First-principles data

Crystal & Space group & System & Method & Computed band gap [eV] & measured \\
\hline
Mn3B4 & Immm & +2% biaxial strain in the (010) plane, other dimensions held & GGA-PBEsol & 0.00 & unstrained Mn3B4 (Immm): band gap = 0 eV (metallic, no gap) \\
Ti5S4Se6 & Cm & Cm order with 50% unlike pairs & vdW-DF-C09 & 0.00 & - \\
Mg2ZnHg3O6 & C2/m & - & GW (G0W0@PBE) & 2.63 & - \\
TaO2 & Fmm2 & - & LDA+U & 0.00 & TaO2 (P42/mnm): band gap = 0.3 eV (film, spectroscopic ellipsometry) \\
Ba3In2O6 & I4/mmm & -0.8% biaxial strain in the (001) plane & GGA-PBEsol & 0.98 & unstrained Ba3In2O6 (tetragonal, I4/mmm): band gap = 2.8 eV (powder) \\
Ag3Sn & Imm2 & - & HSE & 0.00 & Ag3Sn (Pmmn): band gap = 0 eV (a metal, no gap) \\
C24H15F6O8AsS8 & P-1 & - & HSE06+D3 & 0.34 & - \\
Rb2Cu2STe & Amm2 & +3% uniaxial strain along [010] & vdW-DF2 & 1.53 & - \\